DFT results

DFT (r2SCAN) gives monoclinic Mg3Sc2Si3O12 (P21/c) a volume of 11 Å³ per atom. DFT (r2SCAN) gives orthorhombic TlPaWO6 (Ima2) a volume of 18 Å³ per atom. DFT (r2SCAN) predicts that hexagonal Th7Rh3 (P63mc) has a volume of 27 Å³ per atom. When it is measured, the volume is 27.40 Å³/atom (diffraction). DFT (r2SCAN) predicts that tetragonal La5NiPb2 (I4/mcm) has a volume of 32 Å³ per atom. DFT (r2SCAN) gives CaPbLu2O5 (Cmcm) a volume of 14 Å³ per atom. r2SCAN+rVV10 gives hexagonal Cs3BO3 (P63/m) a volume of 23 Å³ per atom. DFT (r2SCAN) gives orthorhombic GdIr2Si (Cmcm) a volume of 18 Å³ per atom. DFT (r2SCAN) gives rhombohedral K2Sn2O3 a volume of 21 Å³ per atom. Measurements on it find a volume of 21.28 Å³/atom (diffraction).